Simulation summary

## Ba2ZnAsSb (space group P21/m)
MACE-MPA-0 (machine-learned potential) results
atomic volume: 35.9 A^3/atom

## VMoNbS6 (space group Cm)
r2SCAN+D3(BJ) results
atomic volume: 17.9 A^3/atom

## ScMnCuPt (space group F-43m)
DFT (LDA) results
atomic volume: 14.7 A^3/atom

## TaSe2 (tantalum diselenide) (space group R-3m), (0001) in-plane biaxial strain of +2%
r2SCAN+D3(BJ) results
atomic volume: 23.1 A^3/atom
measured: unstrained TaSe2 (P63/mmc): volume = 21.58 Å³/atom (diffraction)

## ordered TlI0.5Cl0.5 (space group Amm2), (001) in-plane biaxial strain of -1%
DFT (LDA) results
atomic volume: 31.1 A^3/atom

## Al4PAs2Sb (space group R3m)
DFT (LDA) results
atomic volume: 23.3 A^3/atom

## tetragonal barium metaplumbate, (100) in-plane biaxial strain of +1%
optPBE-vdW results
atomic volume: 16.7 A^3/atom
measured: unstrained BaPbO3 (C2/m): volume = 15.47 Å³/atom (diffraction)

## GaAl2AsN2 (space group P3m1)
DFT (r2SCAN) results
atomic volume: 14.5 A^3/atom

## CsLi2LaI6 (space group R3)
DFT (r2SCAN) results
atomic volume: 41.2 A^3/atom

## Ga2AlN3 (space group P63mc)
DFT-PBEsol results
atomic volume: 11.1 A^3/atom

## VRhSn (space group F-43m)
DFT (LDA) results
atomic volume: 17.4 A^3/atom

## AlBP2 (space group R3m), at 4.5 GPa
DFT (r2SCAN) results
atomic volume: 15.4 A^3/atom